At the r2SCAN level, monoclinic Ta2Ru (C2/m, #12) ([100] axis strained uniaxially by +2.4%) shows a mean atomic volume of 16.7 Å3/atom.
At the SevenNet-0 (machine-learned potential) level, tetragonal YCu2O4 (I4_1/a, #88) ((001) in-plane biaxial strain of +1.5%) shows a mean atomic volume of 11.4 Å3/atom.
According to r2SCAN+D3(BJ), TeAsI (Cm) (Pm order with 50% unlike pairs) has a mean atomic volume of 31.9 Å3/atom.
According to PET-OMat-S (machine-learned potential), tetragonal SrNiRuGe2 (I-4m2, #119) has a mean atomic volume of 18.8 Å3/atom.
According to r2SCAN, IrPd2Ge4 (P-1) (+2% uniaxial strain along [001]) has a mean atomic volume of 16.7 Å3/atom.
At the SevenNet-0 (machine-learned potential) level, beta-YPS (C2/m, #12) shows a mean atomic volume of 13.4 Å3/atom. In the lab, it shows a volume of 12.91 Å³/atom (100 K, diffraction).
According to PBEsol, monoclinic Ag2Cu2CrTe4 (C2/m, #12) has a mean atomic volume of 21.1 Å3/atom.
According to PBEsol, HgCu5 (P-62m) has a mean atomic volume of 12.8 Å3/atom.
According to HSE06, tetragonal Zr2MnAg (P4/mmm, #123) (P = 7.5 GPa) has a mean atomic volume of 17.2 Å3/atom.
At the PET-OMat-S (machine-learned potential) level, ScGa2YN4 (Pmm2) shows a mean atomic volume of 14.1 Å3/atom.
According to r2SCAN, PbO2 (Pnma) has a mean atomic volume of 13.4 Å3/atom. Measurements on PbO2 (P42/mnm) find a volume of 13.87 Å³/atom (diffraction).
At the r2SCAN level, tetragonal V4Co5Sb5 (I-4, #82) ((100) in-plane biaxial strain of +2%) shows a mean atomic volume of 17.1 Å3/atom.
At the HSE06 level, orthorhombic SrTaNO2 (Pmc2_1, #26) ([010] axis strained uniaxially by +2%) shows a mean atomic volume of 13.4 Å3/atom.
According to SevenNet-l3i5 (machine-learned potential), orthorhombic MgCrMn2B4 (Pmmm, #47) has a mean atomic volume of 8.9 Å3/atom.
According to PBEsol, orthorhombic BaSr4Ca (Amm2, #38) has a mean atomic volume of 51.1 Å3/atom.
At the HSEsol level, Nb2AlN (P63/mmc) shows a mean atomic volume of 13.5 Å3/atom.
At the MACE-MPA-0 (machine-learned potential) level, trigonal Co7PtNi2 (P3m1, #156) shows a mean atomic volume of 11.6 Å3/atom.
According to r2SCAN, trigonal Ca3Mg2Au2P4 (P-3m1, #164) has a mean atomic volume of 21.2 Å3/atom.
At the HSE06 level, ZrTiNbSb (I4/mmm) shows a mean atomic volume of 19.4 Å3/atom.
At the r2SCAN level, orthorhombic Ag3Pd3InSb (Imm2, #44) ((010) in-plane biaxial strain of +2.4%) shows a mean atomic volume of 18.0 Å3/atom.
According to PBEsol, orthorhombic Hf4Ag3PdCu4 (Cmmm, #65) has a mean atomic volume of 16.1 Å3/atom.
According to SevenNet-0+D3(BJ) (machine-learned potential), orthorhombic NaCuIn2Se4 (Aem2, #39) has a mean atomic volume of 27.3 Å3/atom.
According to BEEF-vdW, Pd7Pb (Fm-3m) has a mean atomic volume of 16.8 Å3/atom.
At the r2SCAN level, tetragonal TiTaO4 (I-4m2, #119) ((001) in-plane biaxial strain of +1.6%) shows a mean atomic volume of 12.7 Å3/atom.
According to r2SCAN, rhombohedral MgHg2Zn2Te5 (R3m, #160) has a mean atomic volume of 32.3 Å3/atom.
According to MEAM (force field), cubic PdAl2 (Fm-3m, #225) ((110) in-plane biaxial strain of -1%) has a mean atomic volume of 15.6 Å3/atom.
At the PBEsol level, Cu3Au-type PdCu3 ([110] axis strained uniaxially by -1.5%) shows a mean atomic volume of 12.2 Å3/atom. Experiment gives unstrained PdCu3 (Pm-3m) a volume of 12.56 Å³/atom (diffraction).
According to rVV10, triclinic MnC18N5H16O4 (P-1, #2) has a mean atomic volume of 9.5 Å3/atom. When it is measured, the volume is 9.96 Å³/atom (296 K, diffraction).
According to LDA, orthorhombic CH4N2Te (P2_12_12, #18) (P = 0.5 GPa) has a mean atomic volume of 12.0 Å3/atom.
At the r2SCAN+D3(BJ) level, monoclinic ordered HfSe1.25S0.75 (Pm, #6) (Pm site ordering, fraction of unlike pairs = 33%) shows a mean atomic volume of 24.4 Å3/atom.
At the PBEsol level, tetragonal Hf2CoIn (P4/mmm, #123) ((001)-layered antiferromagnetic order) shows a mean atomic volume of 18.0 Å3/atom.
At the SevenNet-0 (machine-learned potential) level, Mg2Si2SbPAs2 (P1) shows a mean atomic volume of 24.6 Å3/atom.